[HSEsol] orthorhombic ZnSO₄ (zinc sulfate) (Pnma, no. 62): volume per atom = 11 Å3/atom [experimental value: volume = 11.48 Å³/atom (diffraction)]
[DFT (r2SCAN)] hexagonal BaSiC₃ (P6₃/mmc, no. 194): volume per atom = 16 Å3/atom
[DFT (r2SCAN)] CaMg2AsP (P21/c): volume per atom = 22 Å3/atom
[r²SCAN+rVV10] monoclinic Hg₂BeBr₂Cl₂ (C2, no. 5): volume per atom = 26 Å3/atom
[r²SCAN+rVV10] orthorhombic CsK₂VSe₄ (Pnma, no. 62): volume per atom = 32 Å3/atom
[DFT (r2SCAN)] cubic Ag₃Zn₄F₁₂ (Im3̄, no. 204): volume per atom = 13 Å3/atom
[r²SCAN+rVV10] tetragonal MgCd₄Be₃Te₈ (P4̄, no. 81): volume per atom = 29 Å3/atom
[HSE06+D3] tetragonal CoSiN₂ (I4̄2d, no. 122): volume per atom = 10 Å3/atom
[r²SCAN+rVV10] orthorhombic ZnSe₂O₅ (zinc diselenite) (Pbcn, no. 60): volume per atom = 13 Å3/atom
[DFT (PBEsol)] triclinic Li₁₃Zn₁₁N₁₂ (P1, no. 1): volume per atom = 9 Å3/atom
[DFT (r2SCAN)] tetragonal BiAlO₃ (I4/m, no. 87): volume per atom = 13 Å3/atom
[DFT (r2SCAN)] hexagonal Re₂B₃ (P6₃/mmc, no. 194): volume per atom = 10 Å3/atom
[PBE0] monoclinic Ca₂₄Mg₇PtO₃₂ (C2/m, no. 12): volume per atom = 13 Å3/atom
[DFT (r2SCAN)] TiNbN2 (P63/mmc): volume per atom = 10 Å3/atom
[r²SCAN+U] cubic Mg₂MoO₄ (Fd3̄m, no. 227): volume per atom = 11 Å3/atom
[HSEsol] tetragonal In₂TeS₂ (I4₁md, no. 109): volume per atom = 31 Å3/atom
[DFT (r2SCAN)] tetragonal Li₂ThGe₂ (P4/nmm, no. 129): volume per atom = 19 Å3/atom
[DFT (r2SCAN)] orthorhombic Ni₆GaTe₂ (Cmmm, no. 65): volume per atom = 14 Å3/atom
[DFT (r2SCAN)] triclinic Ca₁₅Ge₇Si₂O₃₂ (P1, no. 1): volume per atom = 14 Å3/atom
[DFT (r2SCAN)] Sr3SnO (P63/mmc): volume per atom = 28 Å3/atom
[hybrid DFT (HSE06)] hexagonal SiC (silicon carbide) (P6cc, no. 184): volume per atom = 13 Å3/atom [experimental value: SiC (R3m): volume = 10.36 Å³/atom (diffraction)]
[DFT (r2SCAN)] cubic KBF₄ (potassium tetrafluoroborate) (P2₁3, no. 198): volume per atom = 14 Å3/atom [experimental value: KBF4 (Pnma): volume = 13.90 Å³/atom (diffraction)]
[DFT (r2SCAN)] monoclinic InAl(BO₃)₂ (C2, no. 5): volume per atom = 10 Å3/atom
[DFT (r2SCAN)] triclinic Ir₆Pt₂B₈IBr₂ (P1̄, no. 2): volume per atom = 19 Å3/atom
[DFT (r2SCAN)] orthorhombic TiTaFe₄Al₂H (Pmmm, no. 47): volume per atom = 11 Å3/atom
[DFT (PBEsol)] tetragonal NaSiTe₂ (P4̄2₁c, no. 114): volume per atom = 33 Å3/atom
[r²SCAN+rVV10] tetragonal Cs₂Cd₆S₇ (P4̄2₁m, no. 113): volume per atom = 27 Å3/atom
[DFT (r2SCAN)] orthorhombic GdMgBO₄ (Pnma, no. 62): volume per atom = 11 Å3/atom
[HSE06+D3] Bi2O(SeO3)(SeO4) (C2/c): volume per atom = 15 Å3/atom
[DFT (r2SCAN)] hexagonal Lu₄Ni₃Si₃I (P6̄m2, no. 187): volume per atom = 19 Å3/atom
[DFT (r2SCAN)] orthorhombic Ge₂Si (Pmma, no. 51): volume per atom = 22 Å3/atom
[DFT (r2SCAN)] Ni2Au3Zn2Ga (P4/mmm): volume per atom = 14 Å3/atom